Computed values

We ran GGA-PBEsol on Ca8Pt (space group No. 225) and found that its volume is 38 Å³/atom.

We ran GGA-PBEsol on Ir3Ni2GeSi4 (space group No. 38) and found that its calculated band gap is 0.0 eV.

Experimentally, C4H8N10O8 (P-1) at ambient pressure has a volume of 9.79 Å³/atom (296 K, diffraction). We ran r2SCAN+D4 on C4H8N10O8 (space group No. 2) (at 1 GPa) and found that its volume is 9 Å³/atom.

When CaSbO3 (space group No. 148) is calculated with GGA-PBEsol (remark: without LO-TO splitting), the highest zone-center phonon is 610 cm-1.

We ran LDA on Ba3TaSe6 (space group No. 12) and found that its calculated band gap is 0.0 eV.

We ran r²SCAN on ordered Sr0.75Ca0.25O3 (space group No. 5) (+3.6% shear strain between [010] and [001]) and found that its hole mass (harmonic mean over directions) is 2.249 m_e, its energy relative to the unstrained cell is 1.020 meV/atom and its shear stress is 0.656 GPa.

We ran SOGGA on HfFeIr2Co2Al2 (space group P-4m2) and found that its density of states within about 0.2 eV of the Fermi level is 0.681 states/eV per atom, its spin polarisation near the Fermi level is -33.76 % and its largest spin moment on one atom is 2.902 μB.

We ran r²SCAN on Ag3Cu3Ga2 (space group No. 47) and found that its formation energy is 0.0 eV/atom.